{"formula": "Zr4NiBi2", "sg": "I4/mcm", "case": "(101) face, t_film = 6.9 Å", "xc": "r2SCAN meta-GGA", "E_surf [J/m2]": 1.44}
{"formula": "BaSr3Cu2", "sg": "C2/m", "case": "gold-for-copper substitution (AuCu) (site 2 of 2), substitution level 1/12", "xc": "DFT (PBEsol)", "electronic density of states near the Fermi level (within about 0.4 eV) [states/eV per atom]": 0.877}
{"formula": "Nb2Pt9Au", "sg": "P4/mmm", "case": "neutral missing niobium atom (VNb), 24-atom cell, chemical potentials of the pure elements", "xc": "r2SCAN+SOC", "remark": "doubtful: it includes the strain energy of another functional's geometry", "defect formation energy [eV]": 3.53}
{"formula": "TaMo3", "sg": "P4/mmm", "case": "neutral missing molybdenum atom (VMo) (site 1 of 4), 32-site supercell, μ_Ta at the Ta-rich limit", "xc": "HSE06 hybrid DFT", "remark": "doubtful: it includes the strain energy of another functional's geometry", "defect formation energy [eV]": 3.74}
{"formula": "Sr2Pt6BP", "sg": "R-3m", "case": "neutral missing strontium atom (VSr), 30-atom cell, chemical potentials of the pure elements", "xc": "PET-OMat-S (machine-learned potential)", "defect formation energy [eV]": 3.60}
{"formula": "A15 Mo3Ir", "case": "lead-for-iridium substitution (PbIr), substitution level 1/8", "xc": "r2SCAN meta-GGA", "electronic density of states near the Fermi level (within about 0.4 eV) [states/eV per atom]": 0.990}
{"formula": "VMo3", "sg": "Immm", "case": "(010) face, t_film = 4.4 Å", "xc": "N12", "workfunction [eV]": 4.15}
{"formula": "Zr4ZnIn", "sg": "C2/m", "case": "(110) face, t_film = 14.5 Å", "xc": "HISS", "remark": "doubtful: it includes the strain energy of another functional's geometry", "E_surf [J/m2]": 1.67}
{"formula": "Hf3Zr2TiAg6", "sg": "Cmm2", "xc": "r2SCAN meta-GGA", "theoretical density [g/cc]": 10.21, "⟨d_NN⟩ [Å]": 2.855, "length of lattice vector a [Å]": 4.836, "b-axis length [Å]": 14.53, "unit cell dimension c [Å]": 6.542, "average distance between Zr and its 14 nearest neighbours [Å]": 3.147}
{"formula": "TiAu3Zn2", "sg": "P4/mmm", "case": "(110) surface, 4.3 Å film", "xc": "PBEsol+SOC", "remark": "doubtful: it includes the strain energy of another functional's geometry", "E_surf [J/m2]": 1.24}
{"formula": "TiSnSSe3", "sg": "Cm", "xc": "rVV10", "remark": "doubtful", "electronic density of states near the Fermi level (within about 0.4 eV) [states/eV per atom]": 0.367}
{"formula": "ferroelectric LiTaO3", "case": "aluminum-for-tantalum substitution (AlTa), substitution level 1/8", "xc": "mTASK", "net spin magnetization integrated over the cell [μ_B]": 2, "largest atomic spin magnetic moment [μ_B]": 0.561}
{"formula": "wolframite-type FeMoO4", "case": "(110) face, t_film = 10.7 Å", "xc": "DFT (PBEsol)", "theoretical band gap [eV]": 0.00}
{"formula": "PuOF", "sg": "P4/nmm", "case": "(100) face, t_film = 3.9 Å", "xc": "r2SCAN meta-GGA", "net magnetic moment μ [Bohr magnetons per atom]": 1.67}
{"formula": "Sc6P2S3O", "sg": "P-1", "xc": "DFT-LDA", "electronic density of states near the Fermi level (within about 0.4 eV) [states/eV per atom]": 0.405}
{"formula": "MgLa2Rh3Ga4", "sg": "P-4m2", "xc": "DFT (PBEsol)", "electronic density of states near the Fermi level (within about 0.4 eV) [states/eV per atom]": 0.694}
{"formula": "Lu2ZrO5", "sg": "Cmcm", "case": "(001) surface, 16.1 Å film", "xc": "HISS+SOC", "theoretical band gap [eV]": 5.09}
{"formula": "Co2GaGe2", "sg": "P-3m1", "xc": "MACE-MPA-0 (machine-learned potential)", "c44 [GPa]": 54.26, "Poisson's ratio (Hill)": 0.319, "longitudinal wave velocity of the polycrystalline aggregate [km/s]": 5.302, "polycrystalline shear wave velocity [km/s]": 2.735, "Debye temperature Θ_D from the average sound velocity [K]": 381.1}
{"formula": "W2Se3Te", "sg": "P3m1", "case": "neutral missing tungsten atom (VW) (site 3 of 4), 36-atom simulation cell", "xc": "r2SCAN+rVV10", "average outward displacement of the defect's nearest neighbors [Å]": -0.035, "displacement d_max of the most displaced host atom [Å]": 0.184}
{"formula": "Sc3AlN4", "sg": "P-43m", "xc": "optB86b-vdW", "V/N [Å³ per atom]": 13.4}
{"formula": "MgSc2Zn", "sg": "Fm-3m", "xc": "BEEF-vdW", "electronic density of states near the Fermi level (within about 0.2 eV) [states/eV per atom]": 1.087, "⟨v_F⟩ [10⁵ m/s]": 2.522}
{"formula": "minium (Pb3O4)", "case": "titanium-for-lead substitution (TiPb) (3-fold site), substitution level 1/12", "xc": "r2SCAN+rVV10", "theoretical maximum bandgap in the neighbourhood of the Fermi energy [eV]": 1.775, "theoretical electronic gap between occupied and empty levels [eV]": 1.775, "expt.": "undoped Pb3O4 (P42/mbc): band gap = 2.1 eV (powder, optical)"}
{"formula": "MnPd4", "sg": "I4/m", "xc": "DFT (PBEsol)", "remark": "not the ground state", "electronic density of states near the Fermi level (within about 0.2 eV) [states/eV per atom]": 1.136, "spin polarisation in the vicinity of the Fermi level [%]": 18.43, "G_H [GPa]": 58.41, "Hill Young's modulus E_H [GPa]": 158.2, "c11 [GPa]": 247.8, "c12 [GPa]": 137.5}
{"formula": "Sc3CoCu2", "sg": "P4/mmm", "case": "(110) face, t_film = 8.9 Å", "xc": "r2SCAN meta-GGA", "⟨d_NN⟩ [Å]": 2.638, "vertical distance between the film's topmost and bottommost nuclei [Å]": 6.920, "minimum nearest-neighbour distance [Å]": 2.585}